Simulation summary

Task: estimate the r2SCAN result for PbZrO$_3$ (lead zirconate) [P2$_1$/m, No. 11].
Answer: incompressibility 99 GPa
In experiments on PbZrO3 (Pbam), the bulk modulus is 102 GPa.

Q: What does r2SCAN-L give for UAs (uranium arsenide) [Fm$\bar{3}$m, No. 225]?
A: The average DOS within approximately ±0.2 eV of the Fermi level is 1.659 states/eV per atom, the mean Fermi velocity ⟨v$_F$⟩ is 1.333 10⁵ m/s, the spin polarization P close to the Fermi level is 81.58 %, the highest spin magnetic moment among all atomic sites is 2.618 μB and the energy difference ΔE with respect to the Pm$\bar{3}$m phase is -189.7 meV per atom.
When it is measured, the ordered moment is 2.1 μB (NaCl type, for U, type f1 magnetic phase, neutron diffraction).

Task: estimate the PBEsol result for NiPd3Au2Sn8 [Pm].
Answer: formation enthalpy -0.38 eV/atom

Q: What does r2SCAN give for K2InBiI6 [R3]?
A: The volume is 47.4 Å^3/atom.

Task: estimate the HSE06 result for YZn$_2$SbO$_6$ [R3, No. 146].
Answer: theoretical VBM–CBM gap 4.15 eV

Q: What does PBEsol give for Ga5P2As3 [I-4m2]?
A: The volume is 21.6 Å^3/atom.

Q: What does PBEsol+DMFT give for Cs2MnF2Cl4 [I4/mmm]?
A: The largest persistent d-electron local moment in the paramagnet is 3.122 μB and the max. instantaneous d moment is 3.314 μB.

Task: estimate the HSE12s result for Y$_5$ScNi$_2$Zn$_4$ [C2/m, No. 12] (+3% biaxial strain in the (001) plane, other dimensions held).
Answer: theoretical VBM–CBM gap 0.00 eV

Task: estimate the HSE06 result for PbRuO$_3$ [Pnma, No. 62].
Answer: average DOS within approximately ±0.4 eV of the Fermi level 0.178 states/eV per atom, spin polarization P close to the Fermi level -93.37 % and highest spin magnetic moment among all atomic sites 1.225 μB

Q: What does HSE06 give for TaCoNiAl$_5$ [Pmm2, No. 25]?
A: The average DOS within approximately ±0.2 eV of the Fermi level is 0.305 states/eV per atom, the Voigt–Reuss–Hill shear modulus is 77.80 GPa, the aggregate Young's modulus Y (VRH) is 198.4 GPa, the Poisson's ratio (Voigt–Reuss–Hill average) is 0.275, the speed of sound (longitudinal, polycrystalline) is 6.211 km s⁻¹ and the aggregate shear-wave velocity V$_S$ is 3.458 km s⁻¹.

Task: estimate the PBEsol result for Mn4Pd4Ni [I4/mmm].
Answer: volume 13.7 Å^3/atom

Q: What does PBEsol give for Tl$_3$Na$_6$SbAs$_2$O$_{12}$ [I222, No. 23]?
A: The volume is 15.9 Å^3/atom.

Task: estimate the PBEsol result for PdAu3Ga6 [P3m1] (at 16 GPa).
Answer: volume 16.3 Å^3/atom

Task: estimate the HSE06 result for CsVN$_2$ [Fd$\bar{3}$m, No. 227].
Answer: a-axis length 8.280 angstrom, crystallographic density D$_x$ 4.958 g/cc, nearest-neighbor distance averaged over all atoms 2.203 angstrom, shortest bond length from N to its first coordination sphere 1.793 angstrom and longest N–X distance (X = first-shell neighbor) 1.793 angstrom

Q: What does r2SCAN give for La$_2$AgHg [Fm$\bar{3}$m, No. 225]?
A: The formation enthalpy is -0.42 eV/atom.

Task: estimate the PET-OMAD-S (machine-learned potential) result for Hf$_3$NiO [Cmcm, No. 63] (on the lattice of Hf3NiN).
Answer: incompressibility 156 GPa

Q: What does rVV10 give for C14H4Br10 [P-1] (at 2 GPa)?
A: The harmonic mean of the directional hole effective masses is 2.398 mₑ.

Task: estimate the r2SCAN+rVV10 result for VSn$_2$S$_2$Se$_4$ [C2/m, No. 12] (on the lattice of TaSn2S2Se4).
Answer: magnetization M 0.13 μ_B/atom

Q: What does PBEsol give for LiAlSnPbO$_6$ [R3, No. 146]?
A: The electron band mass is 0.30 mₑ.

Task: estimate the optB88-vdW result for Y$_2$Mn$_2$Ga$_2$Ge [C2/m, No. 12].
Answer: average DOS within approximately ±0.2 eV of the Fermi level 0.691 states/eV per atom

Task: estimate the AM05 result for Sc$_3$ZrPd$_2$ [P4/mmm, No. 123] (remark: doubtful: it includes the strain energy of another functional's geometry).
Answer: formation enthalpy -0.56 eV/atom

Task: estimate the TM result for HfSnPt$_2$S$_8$ [P2/m, No. 10] (-1% biaxial strain in the (001) plane).
Answer: average DOS within approximately ±0.4 eV of the Fermi level 0.216 states/eV per atom

Task: estimate the PBEsol result for HfZrPt$_2$Pd$_4$ [P4/mmm, No. 123] (-0.8% biaxial strain in the (110) plane).
Answer: volume 15.5 Å^3/atom

Q: What does PBE0 give for Cs$_2$La$_2$TeSe$_3$ [P3m1, No. 156] (+3% biaxial strain in the (11-20) plane, other dimensions held)?
A: The theoretical VBM–CBM gap is 3.04 eV.

Task: estimate the HSE06 result for MnCoGe [P6$_3$/mmc, No. 194].
Answer: average DOS within approximately ±0.2 eV of the Fermi level 0.221 states/eV per atom, spin polarization P close to the Fermi level 3.08 % and highest spin magnetic moment among all atomic sites 3.769 μB
Experiment gives it an ordered moment of 2.4 μB (hexagonal Ni2In-type, for Mn, NMR).

Task: estimate the rev-vdW-DF2 result for Nb$_2$SnTe$_6$ [C2/m, No. 12] (remark: doubtful).
Answer: average DOS within approximately ±0.2 eV of the Fermi level 0.533 states/eV per atom

Task: estimate the PBEsol result for low-temperature orthorhombic lanthanum cuprate (+3% biaxial strain in the (001) plane).
Answer: theoretical VBM–CBM gap 0.00 eV

Task: estimate the optB86b-vdW result for Fe4Ir2GaSi [P-4m2].
Answer: magnetization M 1.19 μ_B/atom

Task: estimate the PET-OMat-S (machine-learned potential) result for TiCr2AlC2 [P63/mmc].
Answer: volume 11.0 Å^3/atom

Task: estimate the DD-RSH-CAM result for 21H-SiC [P3m1] (+3% biaxial strain in the (0001) plane, other dimensions held).
Answer: theoretical VBM–CBM gap 2.59 eV
Experiment gives unstrained SiC (4H, P63mc) a band gap of 3.26 eV (indirect).

Q: What does r2SCAN give for Cs$_2$HgSe$_2$ [C2/m, No. 12]?
A: The electron band mass is 0.41 mₑ.

Q: What does rMS-RPBEl give for WRuCu [I4mm, No. 107] (+2% biaxial strain in the (110) plane)?
A: The average DOS within approximately ±0.2 eV of the Fermi level is 0.883 states/eV per atom and the mean Fermi velocity ⟨v$_F$⟩ is 2.159 10⁵ m/s.